First-principles data

We ran DFT (r2SCAN) on cubic PbZrO3 (space group Pm-3m) and found that its bulk modulus K is 172 GPa. In experiments on PbZrO3 (Pbam), the bulk modulus is 102 GPa.
When Mg2GeSiN4 (space group Pc) is calculated with PET-MAD-S 1.6+D3(BJ) (machine-learned potential), the heat of formation is -1.13 eV atom⁻¹.
We ran DFT (PBE) on CuAu-ordered Ga2PAs (space group P-4m2) (-0.8% biaxial strain in the (001) plane) and found that its directional harmonic mean hole mass ⟨1/mh*⟩⁻¹ is 0.128 m₀, its strain energy is 1.084 meV/atom and its average in-plane normal stress (+ tensile, − compressive) is -0.991 GPa.
We ran DFT (PBE) on CoFe (space group Cmmm) (+4.5% uniaxial strain along [100], other dimensions held) and found that its density of states within about 0.2 eV of the Fermi energy is 0.877 states/eV per atom, its average electron speed at the Fermi level is 3.688 10⁵ m/s, its spin polarization P close to the Fermi level is -65.33 % and its maximum site-projected spin moment is 2.632 Bohr magnetons. Experiment gives unstrained CoFe (Pm-3m) an ordered moment of 2.8 μB (for Fe, ordered alloy, approximate, neutron diffraction and magnetization).
When CoCu2Al3 (space group P4/mmm) is calculated with PET-OMat-S (machine-learned potential), the heat of formation is -0.34 eV atom⁻¹.
When BiCuNiSn (space group P3m1, No. 156) is calculated with DFT (PBE), the heat of formation is -0.05 eV atom⁻¹.
When MoWCo4 (space group F-43m) is calculated with DFT (PBEsol), the average volume per atom is 11.6 Å^3/atom.
We ran DFT-LDA on In2Ga2SeTe3 (space group Fmm2) and found that its lowest ω_opt(Γ) (< 0 if imaginary) is -51.53 cm⁻¹.
When GeSi3 (space group P3m1) (at 2 GPa) is calculated with GFN1-xTB (tight binding) (remark: without LO-TO splitting), the ω_max(Γ) is 464 cm⁻¹. In the lab, Si0.75Ge0.25 (diamond-type random alloy, Fd-3m) shows a highest zone-centre phonon of 502 cm⁻¹ (film, 300 K, Raman scattering).
We ran DFT (r2SCAN) on HfO7Sr3Ti (space group I4mm, No. 107) (-1% (110) biaxial strain) and found that its average volume per atom is 13.7 Å^3/atom.
We ran non-SCC DFTB (tight binding) on silica (space group P6222, No. 180) (at 2 gigapascals) and found that its average volume per atom is 12.8 Å^3/atom. Measurements on SiO2 (P6222) at ambient pressure find a volume of 13.23 Å³/atom (diffraction).
When hexagonal yttrium oxysulfide (space group P-3m1, No. 164) (+2% biaxial strain in (11-20), no Poisson relaxation) is calculated with DFT-LDA, the directional harmonic mean hole mass ⟨1/mh*⟩⁻¹ is 0.922 m₀.
We ran PBE+D3(BJ) on HfPtSe4 (space group P2/m, No. 10) and found that its average volume per atom is 22.4 Å^3/atom.
We ran PBE+D3(BJ) on AlAs2B3P2 (space group Pmm2, No. 25) and found that its average volume per atom is 17.9 Å^3/atom.
We ran PET-OMAD-S (machine-learned potential) on Pd3Cu (space group Cmmm) (+1.6% biaxial strain in the (001) plane) and found that its average volume per atom is 14.1 Å^3/atom.
We ran DFT (PBEsol) on AlAsInP (space group Pmm2, No. 25) (fixed InGaPAs cell) and found that its lowest ω_opt(Γ) (< 0 if imaginary) is 76.49 cm⁻¹.
When Ga4AlAs5 (space group Cm) (+1% uniaxial strain along [010]) is calculated with DFT (PBE), the unit cell dimension a is 13.50 Å, the unit cell dimension b is 4.121 Å, the c lattice constant is 9.959 Å, the density is 4.700 g/cm³, the ⟨dNN⟩ is 2.493 Å and the minimum first-shell coordination distance d_min of Al is 2.484 Å.
When Ba2TiSnO6 (space group Amm2) (+2% uniaxial strain along [001]) is calculated with rigid-ion Morse (force field) (remark: doubtful), the average volume per atom is 13.6 Å^3/atom.
When Ga5In3N8 (space group P3m1, No. 156) is calculated with DFT (PBE) (remark: doubtful: the gap is so narrow that the bands may be inverted), the directional harmonic mean hole mass ⟨1/mh*⟩⁻¹ is 0.241 m₀.
When AsClMg2 (space group R3m, No. 160) (uniaxial [0001] strain of +2.25%, laterally clamped) is calculated with PET-OMAD-S+D3(BJ) (machine-learned potential) (remark: doubtful: it relaxed to a cell whose proportions differ from the given one's by over 8%), the strain energy is 1.137 meV/atom and the uniaxial stress (tension positive) is 0.645 GPa.
We ran PET-OMAD-S (machine-learned potential) on Hf2N5W3 (space group R-3m, No. 166) and found that its lowest ω_opt(Γ) (< 0 if imaginary) is -81.94 cm⁻¹.
We ran r²SCAN+rVV10 on Bi2As4SeTe8 (space group Cm) and found that its me* is 0.09 m₀.
We ran SevenNet-l3i5 (machine-learned potential) on Ce2O6Sn (space group P-3m1, No. 164) and found that its average volume per atom is 12.9 Å^3/atom.
When SSe3TaW (space group Pm, No. 6) (uniaxial [100] strain of +3%, laterally clamped) is calculated with r²SCAN+D3(BJ), the density of states within about 0.4 eV of the Fermi energy is 0.296 states/eV per atom, the strain energy is 10.66 meV/atom and the uniaxial stress (tension positive) is 5.489 GPa.
When CN3Zr6 (space group R3, No. 146) (-1.5% (0001) biaxial strain) is calculated with PET-MAD-S 1.6 (machine-learned potential), the average volume per atom is 14.4 Å^3/atom.
We ran DFT-LDA on epsilon-Fe2N-type ditungsten carbide (-1.5% (0001) biaxial strain) and found that its density of states within about 0.2 eV of the Fermi energy is 0.569 states/eV per atom.
When VCo2Si (space group Fm-3m) is calculated with SevenNet-l3i5 (machine-learned potential), the average volume per atom is 11.4 Å^3/atom.
When AlNbO6Pb2 (space group P4/mmm, No. 123) (+0.5% (001) biaxial strain) is calculated with DFT-LDA, the unit cell dimension a is 3.934 Å, the c lattice constant is 7.706 Å, the density is 8.774 g/cm³, the ⟨dNN⟩ is 2.067 Å, the minimum first-shell coordination distance d_min of Al is 1.891 Å and the longest Al bond length in the first coordination shell is 1.967 Å.
When C3NbTaV (space group P-3m1, No. 164) (P-3m1 ordering, 33% unlike pairs) is calculated with PET-MAD-S 1.6 (machine-learned potential), the average volume per atom is 10.5 Å^3/atom.
We ran DFT (PBE) on Bi3In5 (space group R3m, No. 160) and found that its average volume per atom is 30.6 Å^3/atom.
We ran GFN1-xTB (tight binding) on Al4As3Sb (space group P-43m, No. 215) (remark: without LO-TO splitting) and found that its ω_max(Γ) is 363 cm⁻¹.
We ran DFT (PBE) on AsCd4O4Y (space group P4/mmm, No. 123) and found that its bulk modulus K is 82 GPa.